Within r²SCAN+rVV10, AgAsGa2 (Cmc2_1, no. 36) is found to have a ρ_calc of 6.62 g/cm³, an energy relative to competing phases of 43 meV/atom, a cohesive energy (E_coh) of 3.26 eV/atom and a N(EF) of 0.16 per eV per atom.
As3Ga5P2 (Cmc2_1, no. 36) was studied in AMSET (on r²SCAN's bands), where its electron mobility μn in the solar cell equals 1258.4 cm2/V·s and its μp in the cell equals 256.5 cm2/V·s.
Within r²SCAN+rVV10, Mg3O2Se (P4/mmm, no. 123) is found to have a formation enthalpy of -2.45 eV/atom.
Within DFT-r2SCAN, GaTiV6 (F4_132, no. 210) is found to have a formation enthalpy of -0.09 eV/atom.
Within DFT-r2SCAN, C4Mo3Ti (R-3m, no. 166) is found to have a formation enthalpy of -0.35 eV/atom.
the Cl12I6K4Pt5(11-1) surface (P-1, no. 2) was studied in DFT-r2SCAN, where its surface formation energy equals 0.14 J m⁻².
Cu2V3W5 (P4/mmm, no. 123) was studied in DFT-r2SCAN, where its site magnetic moment (max.) equals 0.57 μ_B, its Js equals 0.00 T, its abs(P(EF)) equals 0.00 % and its E(lowest non-FM order) − E(FM) equals -6 meV per magnetic atom.
AlPSe2S2 (P222) was studied in diffusion Monte Carlo on cohesion (with LDA's fixed nodes), where its E_coh (DMC) equals 3.57 eV/atom.
The (101) surface of LiGaSiSe4 (I-4) was studied in DFT-r2SCAN (remark: may be polar), where its surface formation energy equals 0.52 J m⁻².
Tl3PbNi4O14 (R-3m) (double counting: following, bands: r2scan, kelvin: 600) was studied in r²SCAN+DMFT at 600 K, paramagnetic, where its DMFT-calculated electronic gap of the paramagnet equals 0.0 eV, its DMFT mass enhancement 1/Z equals 1.37, its maximum persistent local magnetic moment along one axis in the paramagnetic state (DMFT) equals 0.27 μ_B and its highest DMFT-calculated instantaneous local moment along the quantization axis equals 1.22 μ_B.
Cu3O3Sc (P6_3/mcm, no. 193) was studied in DFT-r2SCAN, where its ρ_calc equals 5.78 g/cm³, its energy relative to competing phases equals 257 meV/atom and its cohesive energy (E_coh) equals 4.91 eV/atom.
AsS5YZr (P2_1/c, no. 14) was studied in r²SCAN+rVV10, where its mean atomic volume equals 21.1 A^3/atom.
Within DFT-r2SCAN, IrRu3 (Pm-3m, no. 221) is found to have an incompressibility of 348 GPa.
FeGaGe2 (C2/m, no. 12) was studied in DFT-r2SCAN, where its ρ_calc equals 6.76 g/cm³, its energy relative to competing phases equals 287 meV/atom, its cohesive energy (E_coh) equals 3.59 eV/atom and its N(EF) equals 0.39 per eV per atom.
Within PBEsol+DMFT at 600 K with a fixed double counting, Co3Si (I-4) is found to have a magnetic-ion contribution to the states at the poorer edge of the DMFT gap (0 if there is no gap or a wide band sets it) of 0.00 %.
ZrMo2O6 (P42/mnm) was studied in DFT-r2SCAN, where its ρ_calc equals 5.88 g/cm³, its energy relative to competing phases equals 121 meV/atom, its cohesive energy (E_coh) equals 6.31 eV/atom and its N(EF) equals 0.24 per eV per atom.
Ga2SiO3 (P-31m) was studied in DFT-r2SCAN, where its total magnetic moment per atom equals 0.00 μB/atom.
Within DFT-r2SCAN, the (110) surface of K8Ag2WS8 (C2) (remark: may be polar) is found to have a surface formation energy of 0.23 J m⁻².
Within r²SCAN+DMFT at 600 K with a fixed double counting, Fe2PdY2 (I4/mmm, no. 139) (double counting: fixed, bands: r2scan, kelvin: 600) is found to have a magnetic-ion contribution to the states at the poorer edge of the DMFT gap (0 if there is no gap or a wide band sets it) of 0.00 %.
Measurements on GaNb3 (Pm-3n) find a volume of 17.21 Å³/atom (diffraction). Within DFT-r2SCAN, A15 GaNb3 is found to have a mean atomic volume of 17.2 A^3/atom.
Within RPBE, CoFe4Nb2Zr (R3m, no. 160) (compare: mixture) is found to have an electronic band gap from the Hammer–Hansen–Nørskov (RPBE) functional of 0.00 eV.
Within DFT-HSE06, Al2GaMgN5Zr (R3m, no. 160) is found to have a calculated minimum direct band gap of 3.40 eV and a calculated band gap with SOC of 2.73 eV.
F3NY2 (P2/c, no. 13) was studied in DFT-r2SCAN, where its calculated band gap equals 3.14 eV.
AuCs8Ga3In5Tl3 (R-3, no. 148) was studied in DFT-r2SCAN, where its high-frequency dielectric constant ε∞ (r2SCAN) equals 9.39.